DFT results

CuAu-type CuInS₂, point defect Br_S, 1/16 substitution by N12 -> calculated widest gap in the density of states around E_F 0.283 eV, calculated HOMO-LUMO energy gap ΔE_HL 0.000 eV; vs measured: undoped CuInS2 (chalcopyrite, I-42d): band gap = 1.55 eV (single crystal, optical absorption)
Y4HfTiIr2Si4 (I-42m) by PBEsol+DMFT -> long-time d-shell moment in the paramagnet (maximum over sites) 0.180 Bohr magnetons, largest instantaneous d-shell moment m_inst 1.583 Bohr magnetons, mass enhancement m*/m 1.026
Ta₃Si (P1), point defect Nb_Ta (4-fold site), 1/24 substitution by r2SCAN -> lattice parameter a 5.117 Å, b 7.691 Å, length of lattice vector c 7.693 Å, average nearest-neighbor distance at the 4-coordinate dopant site 2.632 Å, atomic volume change ΔΩ/Ω_0 0.069 %
Pd₃PtP₂Te₆ (P3̄m1) by r2SCAN -> average DOS within approximately ±0.4 eV of the Fermi level 0.380 states/eV per atom, formation energy referenced to the P3̄m1 phases of Pd₂PTe₃ and Pt₂PTe₃ 6.289 meV per atom
Ba₂V₃O₉ (P2₁), point defect Br_V (site 2 of 3), 1/6 substitution by r²SCAN-L -> calculated HOMO-LUMO energy gap ΔE_HL 0.857 eV
WCr₄Ga (F4̄3m), point defect Sb_Cr, 1/16 substitution by MVS -> average DOS within approximately ±0.4 eV of the Fermi level 0.656 states/eV per atom
LuBiO₂ (R3̄m) by MACE-MPA-0 (machine-learned potential) -> bulk modulus B_0 125 GPa
In₂Al₄N₅As (P3m1), neutral point defect V_In (site 1 of 2), 48-site supercell by r2SCAN (remark: doubtful: the moment doesn't fit the electron count, so bands are partly filled on this k-mesh) -> total spin magnetic moment of the cell 1.25 Bohr magnetons, largest on-site spin moment 0.357 Bohr magnetons
Fe₄IrAl₅ (P4/mmm), (110) surface plane, slab thickness = 4.1 Å by r2SCAN -> calculated band-gap energy 0.0 eV
Ga₅NP₃As (R3m), (112̄0) surface plane, slab thickness = 7.5 Å by PBEsol -> CBM depth below vacuum 4.2 eV
CuAu₂Sn₄ (P1̄) by PBEsol -> average DOS within approximately ±0.4 eV of the Fermi level 0.361 states/eV per atom
BaCaSnP2 (Cmc21) by MACE-MPA-0 (machine-learned potential) -> volume per atom 29 Å³ per atom
PdAgTl₂Cl₆ (Fm3̄m), point defect Pb_Tl, 1/8 substitution by r2SCAN -> average DOS within approximately ±0.4 eV of the Fermi level 0.261 states/eV per atom
infinite-layer BaCuO₂, neutral point defect V_Cu, 32-atom cell, chemical potentials of the pure elements by SevenNet-0 (machine-learned potential) -> E_f 0.8 eV
CdHgTe₂ (P2₁/c), neutral point defect V_Te (site 2 of 2), 32-site supercell by evGW0@r²SCAN -> calculated widest gap in the density of states around E_F 1.459 eV, calculated HOMO-LUMO energy gap ΔE_HL 1.459 eV
CsAuSe₃ (C2/c), (001) surface plane, slab thickness = 10.6 Å by HSE06 -> ionization potential (IP) 5.5 eV
MgAg₅Zn₂ (I4/mcm) by r2SCAN -> average DOS within approximately ±0.4 eV of the Fermi level 0.259 states/eV per atom
MgSc₃N (P1), neutral point defect V_Sc (site 1 of 6), 30-atom cell, chemical potentials of the pure elements by r2SCAN -> E_f 3.0 eV
Bi2SbGaTe6, sheet by HSE06 -> CBM depth below vacuum 4.8 eV
Hg₂Zn₃S₄Se (Cm), (010) surface plane, slab thickness = 7.9 Å by r²SCAN+D4 -> CBM depth below vacuum 4.2 eV
WTiO₄ (P2₁), neutral point defect V_Ti, 24-site supercell by r²SCAN+rVV10 -> calculated widest gap in the density of states around E_F 2.285 eV, calculated HOMO-LUMO energy gap ΔE_HL 0.000 eV
Cs₂AuCuSeS (P1) by r2SCAN -> calculated band-gap energy 1.7 eV
CoCuSn₂ (P6̄m2), neutral point defect Sn_Cu, 32-site supercell by r²SCAN+rVV10 -> average DOS within approximately ±0.4 eV of the Fermi level 0.655 states/eV per atom
Al₂V₂O₇ (C2/c), neutral point defect Vac_O (site 3 of 4), 44-site supercell by PBEsol -> average outward movement of the atoms coordinating the defect site 0.365 Å, maximum change in position of a host atom 0.762 Å
WS₂O (P4/mmm) by vdW-DF-C09 (remark: doubtful: the cell and its end members may not have kept one structure) -> formation energy referenced to the Pm3̄m phases of WO₃ and WS₃ -17.45 meV per atom
Pt₄Ni₃Ga (C2/m), neutral point defect V_Ga, 32-atom cell, chemical potentials of the pure elements by SOGGA (remark: doubtful: it includes the strain energy of another functional's geometry) -> E_f 3.2 eV
Pt₅SnSb (P4/mmm), point defect Bi_Sb, 1/4 substitution by LAK -> average DOS within approximately ±0.4 eV of the Fermi level 0.361 states/eV per atom
γ-Mg₂SiO₄, point defect Te_Mg, 1/8 substitution by r²SCAN+rVV10+SOC (remark: doubtful: it includes the strain energy of another functional's geometry) -> substitution energy E_sub 8.8 eV
CoTeI (Pmmn) by rVV10 -> average DOS within approximately ±0.4 eV of the Fermi level 0.770 states/eV per atom
Ta₁₃W₃ (Amm2) by optB88-vdW -> average DOS within approximately ±0.4 eV of the Fermi level 1.152 states/eV per atom
MoIr₃ (P6₃/mmc), point defect In_Ir, 1/18 substitution by r2SCAN -> lattice parameter a 5.526 Å, length of lattice vector c 4.421 Å, average nearest-neighbor distance at the 12-coordinate dopant site 2.791 Å, atomic volume change ΔΩ/Ω_0 1.578 %
TlSnCl₃ (R3̄), point defect In_Sn, 1/6 substitution by SevenNet-l3i5 (machine-learned potential) (remark: doubtful: it includes the strain energy of another functional's geometry) -> substitution energy E_sub 0.5 eV